First-principles data

formula; space group; theory; formation energy per atom [eV per atom]; lab value
KReO4; P21/m, No. 11; r²SCAN; -2.02; KReO4 (I41/a): formation enthalpy = -264.02 kcal/mol (298 K)
Li3Ge4Br11; C2/m, No. 12; r2SCAN+D4; -0.94; -
rock-salt AgBr; -; optB86b-vdW; -0.30; formation enthalpy = -100.4 kJ/mol (298.15 K)
stetindite (CeSiO4); -; r²SCAN; -3.35; formation enthalpy = -1972 kJ/mol (powder, 298 K, oxide melt solution calorimetry)
BaPb3S4; R-3m, No. 166; r²SCAN; -1.09; -
Zn2MoO4(TeO3); P21, No. 4; r²SCAN; -1.69; -
Th2BeSiB2; Imm2, No. 44; r²SCAN; -0.49; -
AgI; P3m1; r²SCAN; -0.27; AgI (iodargyrite, P63mc): formation enthalpy = -61.8 kJ/mol (298 K)